{"compound": "Lu3Sb5O12", "space_group": "I-43m", "method": "HSE06 hybrid DFT", "calculated band gap [eV]": 4.21}
{"compound": "Fe3Zn2", "space_group": "I4/mmm, no. 139", "method": "r2SCAN meta-GGA", "calculated band gap [eV]": 0.00}
{"compound": "Fe6Sn2Si", "space_group": "P-62m, no. 189", "method": "r2SCAN meta-GGA", "calculated band gap [eV]": 0.00}
{"compound": "KZnAs", "space_group": "P6_3/mmc, no. 194", "method": "HSE06 hybrid DFT", "calculated band gap [eV]": 1.16}
{"compound": "PbTi(BO3)2", "space_group": "R-3", "method": "HSE06 hybrid DFT", "calculated band gap [eV]": 4.09}
{"compound": "CeNi2Sn2", "space_group": "P4/nmm, no. 129", "method": "r2SCAN meta-GGA", "calculated band gap [eV]": 0.00, "observed": "band gap = 0 eV (CaBe2Ge2 type, a metal, no gap)"}
{"compound": "calcite (CaCO3)", "method": "r2SCAN meta-GGA", "calculated band gap [eV]": 5.80}
{"compound": "PmCl3", "space_group": "P6_3/mmc, no. 194", "method": "HSE06 hybrid DFT", "remark": "4f levels left out", "calculated band gap [eV]": 4.41}
{"compound": "BaPd2In3", "space_group": "P6/mmm, no. 191", "method": "r2SCAN meta-GGA", "calculated band gap [eV]": 0.00}
{"compound": "ZnSc2S4", "space_group": "Fd-3m", "method": "r²SCAN+rVV10", "calculated band gap [eV]": 0.89, "observed": "band gap = 2.1 eV (powder, 300 K, optical)"}
{"compound": "FeCH3PO3·H2O", "space_group": "P2_1, no. 4", "method": "HSE06 hybrid DFT", "calculated band gap [eV]": 4.11}
{"compound": "BaLaCuSe3", "space_group": "Pnma", "method": "HSE06 hybrid DFT", "calculated band gap [eV]": 1.95}
{"compound": "SiAs4Se8", "space_group": "C2, no. 5", "method": "HSE06+D3", "calculated band gap [eV]": 1.65}
{"compound": "Na3Mg4InSi8O22F2", "space_group": "P1, no. 1", "method": "HSE06 hybrid DFT", "calculated band gap [eV]": 6.08}
{"compound": "In7Ga8Al16WO48", "space_group": "C2", "method": "HSE06 hybrid DFT", "calculated band gap [eV]": 1.15}
{"compound": "Al31RhO48", "space_group": "R3, no. 146", "method": "HSE06 hybrid DFT", "calculated band gap [eV]": 5.06}
{"compound": "Cu16Zn8CoSn7Se24S8", "space_group": "P1", "method": "r2SCAN meta-GGA", "calculated band gap [eV]": 0.00}
{"compound": "ordered In2Se0.5S2.5", "space_group": "Pmmn, no. 59", "method": "HSE06 hybrid DFT", "calculated band gap [eV]": 1.25}
{"compound": "ScSeS", "space_group": "C2/m, no. 12", "method": "HSE06 hybrid DFT", "calculated band gap [eV]": 1.80}
{"compound": "RbCd(NO2)3", "space_group": "R3, no. 146", "method": "HSE06 hybrid DFT", "calculated band gap [eV]": 4.13}
{"compound": "RhCd8In15Ge8As32", "space_group": "P1", "method": "r²SCAN+rVV10", "calculated band gap [eV]": 0.00}
{"compound": "LaGd15Cu16O48", "space_group": "R32, no. 155", "method": "r²SCAN+U", "calculated band gap [eV]": 0.90}
{"compound": "Ba2Sn", "space_group": "Pnma, no. 62", "method": "G0W0 with spin-orbit coupling", "calculated band gap [eV]": 0.41}
{"compound": "CaMgF4", "space_group": "C2/c, no. 15", "method": "HSE06 hybrid DFT", "calculated band gap [eV]": 9.29}
{"compound": "Tl2CdTe2", "space_group": "Ibam", "method": "r2SCAN meta-GGA", "calculated band gap [eV]": 1.13}
{"compound": "Ca2BiCrO6", "space_group": "P2_1/c, no. 14", "method": "r²SCAN+U", "calculated band gap [eV]": 1.29}
{"compound": "CuZn8Al15O32", "space_group": "R-3m, no. 166", "method": "r²SCANh", "calculated band gap [eV]": 2.68}
{"compound": "Ba2MgSi2O7", "space_group": "P-421m", "method": "HSE06 hybrid DFT", "calculated band gap [eV]": 6.26, "observed": "Ba2MgSi2O7 (phase not stated): band gap = 7.44 eV (approximate, host of Eu-doped phosphor, photoluminescence excitation)"}
{"compound": "V15RuP64", "space_group": "C2", "method": "r2SCAN meta-GGA", "calculated band gap [eV]": 0.32}
{"compound": "Hf3Pd3Al2", "space_group": "C2/m, no. 12", "method": "r2SCAN meta-GGA", "calculated band gap [eV]": 0.00}
{"compound": "Ca24Ru5VO36", "space_group": "P-3, no. 147", "method": "r2SCAN meta-GGA", "calculated band gap [eV]": 0.39}
{"compound": "Ag16CuCd8Si7O32", "space_group": "P1, no. 1", "method": "r2SCAN meta-GGA", "calculated band gap [eV]": 0.31}